{"compound": "LaScPd2Ga2", "space_group": "P-3m1", "method": "r²SCAN", "shear modulus [GPa]": 17.9, "Young's modulus [GPa]": 50.4, "Poisson ratio": 0.41, "density [g/cm³]": 7.40, "hydrostatic bulk modulus [GPa]": 89.0, "universal anisotropy index": 7.4}
{"compound": "Zr2TiPt", "space_group": "P4/mmm", "method": "r²SCAN", "shear modulus [GPa]": 40.4, "Young's modulus [GPa]": 110, "Poisson ratio": 0.36, "density [g/cm³]": 9.12, "hydrostatic bulk modulus [GPa]": 130, "universal anisotropy index": 0.29}
{"compound": "Hf5Sb3Zn", "space_group": "P63/mcm", "method": "r²SCAN", "shear modulus [GPa]": 74.4, "Young's modulus [GPa]": 187, "Poisson ratio": 0.26, "density [g/cm³]": 12.1, "hydrostatic bulk modulus [GPa]": 129, "universal anisotropy index": 0.16}
{"compound": "SrRuIrSn2", "space_group": "P4/nmm", "method": "r²SCAN", "shear modulus [GPa]": 28.6, "Young's modulus [GPa]": 78.8, "Poisson ratio": 0.38, "density [g/cm³]": 9.16, "hydrostatic bulk modulus [GPa]": 108, "universal anisotropy index": 0.17}
{"compound": "RbCoF3", "space_group": "Cmcm", "method": "r2SCAN+U", "shear modulus [GPa]": 30.5, "Young's modulus [GPa]": 79.0, "Poisson ratio": 0.30, "density [g/cm³]": 4.58, "hydrostatic bulk modulus [GPa]": 64.5, "universal anisotropy index": 0.02, "experimental value": "RbCoF3 (Pm-3m): shear modulus 39.7 GPa (VRH average of elastic constants of Rousseau et al.); RbCoF3 (cubic perovskite, Pm-3m): Poisson's ratio 0.287 (295 K, Hill average of single-crystal elastic constants, ultrasonic pulse), bulk modulus 80.13 GPa (295 K, adiabatic, from single-crystal elastic constants, ultrasonic pulse); RbCoF3 (perovskite, Pm-3m): density 4.76 g/cm³"}
{"compound": "Ag3Ca4Cu", "space_group": "Pmm2", "method": "r²SCAN", "shear modulus [GPa]": 16.3, "Young's modulus [GPa]": 42.9, "Poisson ratio": 0.32, "density [g/cm³]": 4.36, "hydrostatic bulk modulus [GPa]": 38.3, "universal anisotropy index": 0.59}
{"compound": "Mn6N2NiPd", "space_group": "P4/mmm", "method": "r²SCAN", "shear modulus [GPa]": 80.2, "Young's modulus [GPa]": 201, "Poisson ratio": 0.25, "density [g/cm³]": 7.15, "hydrostatic bulk modulus [GPa]": 136, "universal anisotropy index": 0.16}
{"compound": "Rh2Sr2Zn", "space_group": "Immm", "method": "r²SCAN", "shear modulus [GPa]": 26.3, "Young's modulus [GPa]": 69.8, "Poisson ratio": 0.33, "density [g/cm³]": 6.61, "hydrostatic bulk modulus [GPa]": 66.2, "universal anisotropy index": 0.74}
{"compound": "Hf4GaC2Te", "space_group": "P-6m2", "method": "r²SCAN", "shear modulus [GPa]": 106, "Young's modulus [GPa]": 256, "Poisson ratio": 0.21, "density [g/cm³]": 11.5, "hydrostatic bulk modulus [GPa]": 148, "universal anisotropy index": 0.01}
{"compound": "Pt5Ag3", "space_group": "Amm2", "method": "r²SCAN", "shear modulus [GPa]": 57.2, "Young's modulus [GPa]": 156, "Poisson ratio": 0.37, "density [g/cm³]": 17, "hydrostatic bulk modulus [GPa]": 194, "universal anisotropy index": 0.88}
{"compound": "AlGa2Sc", "space_group": "P4/mmm", "method": "r²SCAN", "shear modulus [GPa]": 57.8, "Young's modulus [GPa]": 142, "Poisson ratio": 0.23, "density [g/cm³]": 5.23, "hydrostatic bulk modulus [GPa]": 86.9, "universal anisotropy index": 0.07}
{"compound": "FeO8P2W", "space_group": "P21/m", "method": "r2SCAN+U", "shear modulus [GPa]": 35.8, "Young's modulus [GPa]": 89.0, "Poisson ratio": 0.24, "density [g/cm³]": 4.95, "hydrostatic bulk modulus [GPa]": 56.3, "universal anisotropy index": 0.79}